Computed values

r2SCAN+rVV10 gives ReWSe2Te2 (space group P3m1) a magnetic moment per atom of 0.16 μ_B/atom.
r2SCAN meta-GGA predicts that rhombohedral Cr1 Mn3 Ta2 (space group R-3m) (remark: doubtful) has a magnetic moment per atom of 0.75 μ_B/atom.
HSE06 hybrid DFT gives tetragonal Ag1 Al2 Co1 La1 (space group P4/mmm) (same cell size and shape as MgLaCoAl2) a magnetic moment per atom of 0.28 μ_B/atom.
r2SCAN+D3(BJ) gives monoclinic S5 Te1 V2 W1 (space group Cm) (same cell size and shape as WMo2S5Te) a magnetic moment per atom of 0.18 μ_B/atom.
r2SCAN+SOC predicts that Heusler TiCo2Al (+3.6% (001) biaxial strain) has a magnetic moment per atom of 0.25 μ_B/atom. Experiment gives unstrained TiCo2Al (Fm-3m) a saturation moment per atom of 0.1875 μB (5 K, SQUID magnetometry).
DFT (PBEsol) gives Pd5Co (space group P4/mmm) (remark: not the ground state) a magnetic moment per atom of 0.00 μ_B/atom.
HSE06 hybrid DFT gives tetragonal Cu1 Mn1 Zn6 (space group P4/mmm) (+1% (001) biaxial strain) a magnetic moment per atom of 0.48 μ_B/atom.
HSE06 hybrid DFT predicts that ZrVRu2 (space group P4/mmm) has a magnetic moment per atom of 0.30 μ_B/atom.
HSE06 hybrid DFT gives monoclinic In2 Ni1 S4 (space group C2/m) a magnetic moment per atom of 0.00 μ_B/atom.
HSE03 gives orthorhombic Ge2 La1 Mn2 N1 (space group Cmmm) (+1% (001) biaxial strain) a magnetic moment per atom of 0.00 μ_B/atom.
r2SCAN+D3(BJ) predicts that monoclinic Hf1 I6 V1 (space group C2/m) (+1.5% (0001) biaxial strain) has a magnetic moment per atom of 0.00 μ_B/atom.
r2SCAN+D3(BJ) predicts that monoclinic Cl3 Cu1 (space group C2/m) (-1.2% [001] uniaxial strain) has a magnetic moment per atom of 0.00 μ_B/atom.
AM05+SOC gives CoPdAgIn (space group Pmmm) (+1.5% shear strain between [001] and [010]) a magnetic moment per atom of 0.30 μ_B/atom.
r2SCAN+rVV10 predicts that trigonal Bi1 La1 Mn1 O6 (space group P312) (remark: not the ground state) has a magnetic moment per atom of 0.33 μ_B/atom.
HSE06 hybrid DFT gives LaEu3Fe4C4 (space group I4mm) (remark: doubtful: the cell isn't fully relaxed) a magnetic moment per atom of 2.14 μ_B/atom.
HSE06 hybrid DFT predicts that monoclinic F8 Mo1 O1 W1 (space group Cm) has a magnetic moment per atom of 0.18 μ_B/atom.